La2YTi3O9 [P-3m1], at 8 GPa by DFT-PBE => lattice constant a 5.494 Å, lattice constant c 6.707 Å, density 6.197 g/cm³, mean distance to the nearest neighbour 2.092 Å, shortest distance from Ti to its first shell of neighbours 1.939 Å, longest distance from Ti to its first shell of neighbours 1.943 Å
rhombohedral TiSi3O8 [R-3m, #166], -1.5% biaxial strain in the (11-20) plane by DFT-PBEsol => lattice constant a 5.343 Å, lattice constant c 53.08 Å, density 1.945 g/cm³, mean distance to the nearest neighbour 1.622 Å, shortest distance from Si to its first shell of neighbours 1.598 Å, longest distance from Si to its first shell of neighbours 1.632 Å
hexagonal ordered W0.5Mo0.5S2 [P-6m2, #187], -2.4% biaxial strain in the (0001) plane by PBE+D3(BJ) => lattice constant a 3.075 Å, lattice constant c 12.20 Å, density 6.781 g/cm³, mean distance to the nearest neighbour 2.388 Å, shortest distance from S to its first shell of neighbours 2.384 Å, longest distance from S to its first shell of neighbours 2.393 Å
Ru7B3 [P63mc] by DFT (r2SCAN) => lattice constant a 7.468 Å, lattice constant c 4.710 Å, density 10.80 g/cm³, mean distance to the nearest neighbour 2.132 Å, shortest distance from Ru to its first shell of neighbours 2.123 Å, longest distance from Ru to its first shell of neighbours 2.194 Å [observed: a = 7.467, c = 4.713 Å (single crystal, X-ray diffraction), density 10.789 g/cm³ (X-ray)]
rhombohedral MnNiTi2O6 [R3, #146] by PBE+U => lattice constant a 5.133 Å, lattice constant c 14.18 Å
monoclinic HfZrSi3 [Cc, #9], -2.4% biaxial strain in the (001) plane by DFT (r2SCAN) => lattice constant a 5.365 Å, lattice constant b 12.97 Å, lattice constant c 5.263 Å, density 7.354 g/cm³, mean distance to the nearest neighbour 2.564 Å, shortest distance from Si to its first shell of neighbours 2.420 Å
trigonal In2Ga2Se3Te [P3m1, #156] by PBE+D3(BJ) => lattice constant a 3.975 Å, lattice constant c 16.37 Å, density 5.437 g/cm³, mean distance to the nearest neighbour 2.608 Å
beta-MoSi2 by DFT-PBEsol => lattice constant a 4.577 Å, lattice constant c 6.569 Å, density 6.359 g/cm³, mean distance to the nearest neighbour 2.552 Å, shortest distance from Mo to another atom 2.563 Å [observed: a = 4.596, c = 6.55 Å (β, CrSi2 type), density 6.32 g/cm³ (β, CrSi2 type)]
hexagonal Ta2NbN3 [P-6, #174] by DFT-PBEsol => lattice constant a 5.188 Å, lattice constant c 2.896 Å, density 12.22 g/cm³, mean distance to the nearest neighbour 2.074 Å, shortest distance from N to its first shell of neighbours 2.033 Å, longest distance from N to its first shell of neighbours 2.165 Å
rhombohedral RuCo3Si8 [R-3m, #166], at 2 GPa by DFT (r2SCAN) => lattice constant a 3.742 Å, lattice constant c 38.41 Å, density 5.375 g/cm³, mean distance to the nearest neighbour 2.283 Å, shortest distance from Si to its first shell of neighbours 2.228 Å, longest distance from Si to its first shell of neighbours 2.680 Å
tetragonal Ta2Si [I4/mcm, #140] by DFT-PBEsol => lattice constant a 6.143 Å, lattice constant c 5.044 Å, density 13.61 g/cm³, mean distance to the nearest neighbour 2.589 Å, shortest distance from Si to its first shell of neighbours 2.522 Å, longest distance from Si to its first shell of neighbours 2.623 Å [observed: a = 6.157, c = 5.039 Å (Al2Cu type, tetragonal), density 13.5 g/cm³ (C16, calculated from lattice constants)]
orthorhombic ScZrCoGe4 [Cmcm, #63] by DFT-PBE => lattice constant a 3.842 Å, lattice constant b 32.93 Å, lattice constant c 3.822 Å
tetragonal Fe2Co3Ni2 [I4mm, #107], +2.4% uniaxial strain along [110] by DFT-PBE => lattice constant a 2.491 Å, lattice constant c 25.27 Å, density 8.600 g/cm³, mean distance to the nearest neighbour 2.463 Å, shortest distance from Co to its first shell of neighbours 2.432 Å, longest distance from Co to its first shell of neighbours 2.593 Å
monoclinic TaNSe [P21/c, #14], -1.6% uniaxial strain along [010] by DFT (r2SCAN) => lattice constant a 5.642 Å, lattice constant b 5.640 Å, lattice constant c 5.565 Å, density 10.39 g/cm³, mean distance to the nearest neighbour 2.260 Å, shortest distance from Se to its first shell of neighbours 2.609 Å
PbSi9 [R3m], at 2 GPa by DFT-PBE => lattice constant a 3.917 Å, lattice constant c 48.64 Å, density 3.546 g/cm³, mean distance to the nearest neighbour 2.373 Å, shortest distance from Si to its first shell of neighbours 2.328 Å, longest distance from Si to its first shell of neighbours 2.658 Å
orthorhombic ordered Hf0.25Zr0.75O2 [Amm2, #38] by DFT-PBEsol => lattice constant a 3.579 Å, lattice constant b 7.155 Å, lattice constant c 10.33 Å, density 7.285 g/cm³, mean distance to the nearest neighbour 2.071 Å
orthorhombic ordered W0.5Mo0.5O3 [Pmma, #51] by DFT-PBE => lattice constant a 7.539 Å, lattice constant b 7.538 Å, lattice constant c 4.068 Å, density 5.399 g/cm³, mean distance to the nearest neighbour 1.822 Å, shortest distance from W to its first shell of neighbours 1.760 Å
tetragonal TiWCr2C2 [P4mm, #99], -1.5% uniaxial strain along [110] by DFT-PBEsol => lattice constant a 3.001 Å, lattice constant c 7.036 Å, density 9.429 g/cm³, mean distance to the nearest neighbour 1.987 Å, shortest distance from W to its first shell of neighbours 2.104 Å, longest distance from W to its first shell of neighbours 2.140 Å
tetragonal NaAgO [I4/mmm, #139], +2% uniaxial strain along [001] by DFT-PBE => lattice constant a 9.524 Å, lattice constant c 4.787 Å, density 4.493 g/cm³, mean distance to the nearest neighbour 2.181 Å, shortest distance from Na to its first shell of neighbours 2.383 Å, longest distance from Na to its first shell of neighbours 2.410 Å [observed: unstrained NaAgO (I4/mmm): a = 9.52, c = 4.617 Å (diffraction)]
monoclinic Y3Sc2InN6 [Cm, #8], +2% biaxial strain in the (001) plane by DFT-PBEsol => lattice constant a 14.74 Å, lattice constant b 3.404 Å, lattice constant c 6.590 Å, density 5.746 g/cm³, mean distance to the nearest neighbour 2.303 Å, shortest distance from In to its first shell of neighbours 2.301 Å
HfZr2TiO8 [P-42m] by DFT-PBEsol => lattice constant a 5.036 Å, lattice constant c 5.051 Å, density 6.957 g/cm³, mean distance to the nearest neighbour 1.992 Å, longest distance from Zr to its first shell of neighbours 2.323 Å
hexagonal B2NAs [P-6m2, #187] by rev-vdW-DF2 => lattice constant a 3.044 Å, density 3.408 g/cm³, mean distance to the nearest neighbour 1.757 Å
cubic MgCuN [F-43m, #216] by DFT-PBE => lattice constant a 5.160 Å, density 4.925 g/cm³, mean distance to the nearest neighbour 2.234 Å
rhombohedral LiInTe2 [R3m, #160] by DFT-PBEsol => lattice constant a 4.507 Å, lattice constant c 21.70 Å, density 4.919 g/cm³, mean distance to the nearest neighbour 2.702 Å, shortest distance from In to its first shell of neighbours 2.679 Å, longest distance from In to its first shell of neighbours 2.891 Å [observed: LiInTe2 (tetragonal, I-42d): density 4.87 g/cm³]
27R-SiC, -0.8% uniaxial strain along [1-100] by DFT-PBEsol => lattice constant a 3.063 Å, lattice constant c 68.08 Å, density 3.234 g/cm³, mean distance to the nearest neighbour 1.878 Å, shortest distance from Si to its first shell of neighbours 1.877 Å, longest distance from Si to its first shell of neighbours 1.894 Å [observed: unstrained SiC (27R, R3m): a = 3.08, c = 68 Å, density 3.21 g/cm³]
rock-salt VC [Fm-3m] by DFT (LDA) => lattice constant a 4.088 Å, density 6.119 g/cm³, mean distance to the nearest neighbour 2.044 Å [observed: a = 4.16 Å, density 5.81 g/cm³ (NaCl type, theoretical (from lattice))]
tetragonal Hf2SeSF4 [P4/mmm, #123] by DFT-PBE => lattice constant a 4.178 Å, lattice constant c 19.92 Å, density 5.197 g/cm³, mean distance to the nearest neighbour 2.188 Å
hexagonal ordered Ta0.5Nb0.5N [P-6m2, #187], -2% uniaxial strain along [0001] by DFT-PBE => lattice constant a 2.963 Å, lattice constant c 5.661 Å, density 11.64 g/cm³, mean distance to the nearest neighbour 2.220 Å, shortest distance from N to its first shell of neighbours 2.219 Å, longest distance from N to its first shell of neighbours 2.222 Å
C15 LaNi2 [Fd-3m, #227] by DFT-PBE => lattice constant a 7.376 Å, density 8.486 g/cm³, mean distance to the nearest neighbour 2.758 Å, shortest distance from Ni to its first shell of neighbours 2.608 Å, longest distance from Ni to its first shell of neighbours 2.608 Å [observed: a = 7.353 Å (diffraction)]
ZrO2 [P42/nmc] by DFT-PBEsol => lattice constant a 3.587 Å, lattice constant c 5.176 Å, density 6.145 g/cm³, mean distance to the nearest neighbour 2.077 Å, shortest distance from Zr to another atom 2.077 Å [observed: a = 5.11 Å (tetragonal, face-centred fluorite-type cell), density 6.09 g/cm³ (tetragonal, ceramic, Y2O3-stabilised)]
orthorhombic ordered Ta0.25Nb0.75P [Pmm2, #25] by DFT-PBEsol => lattice constant a 3.314 Å, lattice constant b 3.320 Å, lattice constant c 11.29 Å, density 7.801 g/cm³, mean distance to the nearest neighbour 2.516 Å
orthorhombic WB4 [Immm, #71], +1.5% biaxial strain in the (001) plane by DFT-PBEsol => lattice constant a 3.002 Å, lattice constant b 5.026 Å, lattice constant c 5.754 Å, density 8.688 g/cm³, mean distance to the nearest neighbour 1.870 Å, shortest distance from B to its first shell of neighbours 1.786 Å [observed: unstrained WB4 (P63/mmc): density 10.158 g/cm³]